DFT results

Calculations on the (11-20) surface of LiCuClBr [P3m1] (9.7 Å film) with HSE06 hybrid DFT yield a calculated smallest direct gap of 3.886 eV.

Calculations on MgCu2-type ZrV$_2$ with r2SCAN meta-GGA yield a density of states within about 0.4 eV of the Fermi level of 1.690 states/eV per atom.

Calculations on As$_2$SSeCl$_2$ [P2$_1$/m] with PBE+D3(BJ) yield a mean distance from Cl to its 2 nearest neighbours of 2.671 Å.

Calculations on CoNi$_2$Si$_6$(10-10) [P-3m1] (slab thickness = 9.8 Å) with DFT (PBEsol) yield a calculated band gap of 0.0 eV.

Calculations on Sb$_\text{Si}$ (site 1 of 2) in MoSi$_2$C$_3$ [P3m1] (25% Sb substitution) with WC yield a density of states within about 0.4 eV of the Fermi level of 0.417 states/eV per atom.

With HSE06 hybrid DFT, we obtain for In$_4$Ga$_3$BAl$_2$Sb$_{10}$ [C2] (remark: doubtful: it includes the strain energy of another functional's geometry) an energy of mixing from In2Ga2AlSb5 and In2B2AlSb5 in the C2221 structure of 3.392 meV/atom.

With r2SCAN meta-GGA, we obtain for CuPt-ordered Ga$_{0.5}$Al$_{0.5}$As [R3m] a calculated band gap of 1.3 eV.

Calculations on a freestanding sheet of Mo$_3$S$_4$Te$_2$ [Cm] (2 ML) with DFT (PBE) (remark: doubtful) yield an electron affinity of 3.4 eV.

Calculations on orthorhombic copper germanium selenide with PET-OMat-S (machine-learned potential) yield a volume of 22 Å³ per atom. As measured, Cu2GeSe3 (Cc) has a volume of 21.48 Å³/atom (293 K, diffraction).

With r2SCAN meta-GGA, we obtain for In$_\text{Zr}$ (8-fold site) in Zr$_3$GeO$_8$ [I-42m] (1-in-6 replacement) (remark: doubtful) a net spin moment of the cell of 0.999 μB.

With SevenNet-0 (machine-learned potential), we obtain for CdHgZn$_3$S$_5$ [R3m] a shear modulus (Hill average) of 20.67 GPa, a Young's modulus (Hill average) of 55.68 GPa, an elastic constant C11 of 92.42 GPa, an elastic constant C12 of 45.03 GPa, an elastic constant C13 of 39.68 GPa and an elastic constant C33 of 112.2 GPa.

Calculations on O substituting for N (site 3 of 4) in In3AlN4 [Cm] (1 in 16) with MACE-MPA-0 (machine-learned potential) yield a substitution energy of -2.7 eV.